DFT results

[HSE] Ba2VS4 in I4/mmm, Fe-on-vanadium substitution, substitution level 1/5 (remark: doubtful: it includes the strain energy of another functional's geometry): energy of substitution = 1.36 eV
[BEEF-vdW] Pt2CuAl in P4/mmm, Ni substituting for Al, 1 in 8: mean density of states in a window of roughly ±0.4 eV centred on E_F = 0.409 states/eV per atom
[PBEsol+DMFT] Ni2Si, (100) film, about 8 Å thick, with Pd for the outermost Ni: maximum dynamically screened moment of a d shell in the paramagnetic state = 0.034 μB, largest instantaneous d-shell moment m_inst = 0.980 μB, quasi-particle mass in units of the bare band mass = 1.164
[HSE] BaCu3O4 in Cmmm, W-on-Cu substitution (site 1 of 2), substitution level 1/12 (remark: doubtful): calculated largest eigenvalue gap in the neighborhood of the Fermi level = 0.716 eV, calculated energy gap between occupied and unoccupied states = 0.716 eV, M_tot per cell = 3 μB, maximum atom-resolved spin moment = 0.647 μB
[BEEF-vdW] LaRh4In6 in I-42m (remark: doubtful: it includes the strain energy of another functional's geometry): enthalpy of formation = -0.40 eV/atom
[PET-OMat-S (machine-learned potential)] NbPtSi in Pnma: volume = 15.4 A^3/atom [experiment: volume 15.00 Å³/atom (diffraction)]
[HSE] MgYSc2Zn4 in R-3m: mean density of states in a window of roughly ±0.4 eV centred on E_F = 0.515 states/eV per atom, G_Hill = 34.89 GPa, E_VRH = 89.02 GPa, c11 = 122.8 GPa, c12 = 33.45 GPa, c13 = 43.52 GPa
[BLYP] wolframite-type indium orthoniobate, Mo-on-Nb substitution, substitution level 1/4: M_tot per cell = 1 μB, maximum atom-resolved spin moment = 0.672 μB
[CAM-B3LYP] ordered Cd0.75Zn0.25Se0.75Te0.25 in Pmm2: calculated largest eigenvalue gap in the neighborhood of the Fermi level = 3.693 eV, calculated energy gap between occupied and unoccupied states = 3.693 eV
[r²SCAN] La3Bi2Te in Immm, (001) surface plane, 13.8 Å thick film: E_surf = 1.03 J m⁻²
[GGA-PBEsol] andalusite (Al2SiO5), Te-on-Si substitution, substitution level 1/4: energy of substitution = 7.63 eV
[r²SCAN] ScHf3Al8 in P3m1, Si-on-Al substitution (site 3 of 4), substitution level 1/24: lattice parameter a = 5.231 Å, unit-cell parameter c = 8.686 Å, mean dopant–neighbour distance over the 6 closest atoms = 2.627 Å, atomic volume change ΔΩ/Ω_0 = -0.699 %
[SCAN] Mg7ZnO8 in Cm, neutral O interstitial, 32-atom cell, from the pure elements (remark: doubtful: it includes the strain energy of another functional's geometry): defect formation enthalpy ΔH_f = 1.28 eV
[SG4] CaMgCu in P4/nmm (remark: doubtful: it includes the strain energy of another functional's geometry): enthalpy of formation = -0.05 eV/atom
[r²SCAN] RbYIn2Cl6 in R3, neutral In vacancy (site 1 of 2), pure-element reservoirs, 30-atom supercell (remark: doubtful: it includes the strain energy of another functional's geometry): defect formation enthalpy ΔH_f = 1.42 eV
[GGA-PBEsol] BSi2P in I-42d: G_Hill = 96.39 GPa, E_VRH = 229.5 GPa, c11 = 221.5 GPa, c12 = 75.52 GPa, c13 = 74.71 GPa, c33 = 219.3 GPa
[r²SCAN] Ge3SiO8 in P2/m: orientationally averaged electronic relative permittivity ε_r,∞ = 3.797, static refractive index n(0) averaged over directions = 1.949
[r²SCAN] alpha-phosphorus(V) nitride in C2/c, As-on-P substitution (site 1 of 2), substitution level 1/12: lattice parameter a = 8.179 Å, b lattice parameter = 5.847 Å, unit-cell parameter c = 9.267 Å, mean dopant–neighbour distance over the 4 closest atoms = 1.744 Å, atomic volume change ΔΩ/Ω_0 = 1.347 %
[r2SCAN+SOC] MgIrAgIn in F-43m: mean density of states in a window of roughly ±0.4 eV centred on E_F = 0.394 states/eV per atom
[HSE] ordered In0.25Ga0.75P0.25As0.75 in P1, (010) surface plane, 6.0 Å thick film: E_surf = 0.67 J m⁻²
[r2SCAN+SOC] Ba6RhPd2Au in R3, neutral N interstitial, 30-atom cell, from the pure elements (remark: doubtful: it includes the strain energy of another functional's geometry): defect formation enthalpy ΔH_f = -0.81 eV
[r²SCAN] Rb2CrH5 in P4/mmm (remark: not the ground state): lattice parameter a = 6.287 Å, unit-cell parameter c = 3.662 Å
[PET-OMAD-S (machine-learned potential)] NaMg2InSe4 in Ama2: volume = 28.1 A^3/atom
[GGA-PBEsol] ThNF (thorium nitride fluoride) in R-3m, (10-10) surface plane, 6.9 Å thick film: calculated direct gap E_g,dir = 1.656 eV [experiment: bulk ThNF (R-3m): band gap 3.0 eV (approximate experimental value)]
[r2SCAN+SOC] Sc2PdCu2 in I4/mmm, (110) surface, 11.6 Å film: work function = 3.79 eV
[PET-OMAD-S (machine-learned potential)] Sr4Ag4Te3SBr4 in I4mm: θ_D from elastic constants = 151.5 K
[PBEsol+DMFT] Y2Cu2O5 in C2/m: maximum dynamically screened moment of a d shell in the paramagnetic state = 0.540 μB, largest instantaneous d-shell moment m_inst = 0.868 μB, quasi-particle mass in units of the bare band mass = 5.439
[r²SCAN] Ti2Fe3As2 in R3m, Y substituting for Ti (13-fold site), 7.14% Y: lattice parameter a = 4.025 Å, unit-cell parameter c = 19.56 Å, mean dopant–neighbour distance over the 13 closest atoms = 2.755 Å, atomic volume change ΔΩ/Ω_0 = 1.714 %
[HSE] BeSiSb2 in I-42d: calculated largest eigenvalue gap in the neighborhood of the Fermi level = 0.933 eV, calculated energy gap between occupied and unoccupied states = 0.933 eV
[BEEF-vdW] SnSb3 in R-3m, Al-on-Sb substitution, substitution level 1/24: mean density of states in a window of roughly ±0.4 eV centred on E_F = 0.386 states/eV per atom
[TM] Mg3Si2 in P4/mbm: enthalpy of formation = -0.10 eV/atom
[HSE] Cu2Al2STe3 in C2, Cl substituting for S, 1 in 4 (remark: doubtful): M_tot per cell = 0.500 μB, maximum atom-resolved spin moment = 0.060 μB